With PET-OMAD-S (machine-learned potential), we obtain for the Sr-Ca-Au-Ag compound SrCaAuAg (space group Amm2, #38) a volume of 27.1 Å³/atom.
Calculations on CaLaNiCu (space group Amm2) with PET-OMAD-S (machine-learned potential) (remark: doubtful: it relaxed to a cell whose proportions differ from the given one's by over 8%) yield a volume of 22.1 Å³/atom.
With MEAM (force field), we obtain for beta-SiC (biaxially strained by +3% in the (111) plane) a volume of 10.8 Å³/atom. Experiment gives unstrained SiC (F-43m) a volume of 10.35 Å³/atom (diffraction).
With DFT (r2SCAN), we obtain for calcium nickel oxide (CaNi4O8) (space group R-3m, #166) a volume of 11.9 Å³/atom.
Calculations on RbAlBr6 (space group P1) with mBEEF yield a volume of 40.6 Å³/atom.
Calculations on yttrium scandium carbide (YSc3C2) (space group R-3m, #166) with PET-MAD-S 1.6 (machine-learned potential) yield a volume of 19.0 Å³/atom.
With SevenNet-0 (machine-learned potential), we obtain for the Hf-Nb-Mo compound HfNbMo2 (space group Fm-3m, #225) a volume of 17.7 Å³/atom.
With PET-OMAD-S (machine-learned potential), we obtain for Rh3Ag2Sb (space group P-3m1) (+1.2% biaxial strain in the (0001) plane) a volume of 15.7 Å³/atom.
Calculations on Sr2Cr3As2O2 (space group I-4m2) (-3% biaxial strain in the (001) plane) with HSEsol yield a volume of 16.3 Å³/atom.
Calculations on the Ba-Mg-Al compound BaMgAl3 (space group F222, #22) with DFT-PBEsol (remark: doubtful: it relaxed to a cell whose proportions differ from the given one's by over 8%) yield a volume of 24.4 Å³/atom.
With DFT (LDA), we obtain for L10 ZnPt (space group P4/mmm, #123) a volume of 13.6 Å³/atom. In the lab, it shows a volume of 14.40 Å³/atom (diffraction).
Calculations on ordered MgS0.5Se0.25Te0.25 (space group Cm, #8) with r2SCAN+D4+SOC yield a volume of 25.8 Å³/atom.